DFT results

Ba2ZnSi2O7 [C2/c]
functional: LDA
static dielectric constant κ: 9.2
measured: static permittivity 7.5 (ceramic, at microwave frequency)

CdCl2-type CoCl2 [R-3m]
functional: BLYP
remark: it relaxed far from the starting structure
static dielectric constant κ: 4.8

B3 BeTe
functional: B3LYP
static dielectric constant κ: 8.0

triclinic Ag$_2$Mo$_2$O$_7$
functional: B3LYP
remark: it relaxed far from the starting structure
static dielectric constant κ: 13.2
measured: static permittivity 13.3 (ceramic, microwave frequency, sintered at 460 °C)

cubic diamond (C)
functional: HSEsol
static dielectric constant κ: 5.6
measured: static permittivity 5.7 (diamond, dc)

Sr2YTaO6 [P21/c]
functional: r2SCAN+rVV10
static dielectric constant κ: 25.1
measured: Sr(Y0.5Ta0.5)O3 (alloy, perovskite): static permittivity 28 (ceramic, microwave frequency)

scheelite-type SrMoO$_4$
functional: PBE+D3
static dielectric constant κ: 9.9
measured: static permittivity 9.49 (ceramic, microwave frequency)

Ca2Mg5Si8O22(OH)2 [C2/m]
functional: revPBE+D3
static dielectric constant κ: 6.9
measured: static permittivity 7.6 (tremolite)

ilmenite-type CoTiO$_3$
functional: PBE0
static dielectric constant κ: 20.4
measured: static permittivity 18.96 (powder, 0 K, capacitance at 1 kHz)

hambergite (Be$_2$(BO$_3$)(OH))
functional: HSEsol
static dielectric constant κ: 4.6

orthorhombic LaGaO$_3$ [Pnma]
functional: HSE06
static dielectric constant κ: 26.0
measured: static permittivity 25 (orthorhombic, at 1 MHz)

Ba3V4O13 [C2/c]
functional: PBE+U
remark: it relaxed far from the starting structure
static dielectric constant κ: 11.3
measured: static permittivity 9.6 (polycrystal, microwave dielectric measurement)

chalcopyrite ZnSiP2 [I-42d]
functional: B3LYP
static dielectric constant κ: 10.8
measured: static permittivity 11.52 (average over crystal directions)

monoclinic La$_2$Ti$_2$O$_7$
functional: r2SCANh
static dielectric constant κ: 57.6
measured: static permittivity 50 (ceramic)

montebrasite (LiAl(PO$_4$)(OH))
functional: HSE06+D3
static dielectric constant κ: 6.8

BaGd2ZnO5 [Pnma]
functional: revPBE+D3
static dielectric constant κ: 23.6
measured: static permittivity 17.2 (ceramic, at 9.8 GHz)